Computed values

When InAs (F-43m) is measured, the ionisation energy is 5.42 eV. With HSE06+D3(BJ), we obtain for the (10-10) surface of WZ InAs (14.9 Å thick film) an ionization potential (IP) of 5.20 eV.

Experiment gives SrTiO3 (I4/mcm) a volume of 11.84 Å³/atom (diffraction). With MACE-MPA-0 (machine-learned potential), we obtain for tetragonal SrTiO3 [I4/mcm] a V/N of 12.2 Å³/atom.

Calculations on Br1 Cl1 Cu2 [Pmc2_1] with LDA (remark: doubtful: it includes the strain energy of another functional's geometry) yield an E_form of -0.51 eV atom⁻¹.

Calculations on the neutral H interstitial (H_i) in graphite (C) [P6_3/mmc] (supercell of 48 atoms) with SCC-DFTB+LJ (tight binding) (remark: doubtful) yield a net spin magnetic moment per cell of 0.455 μB and a maximum local spin moment of 0.069 μB.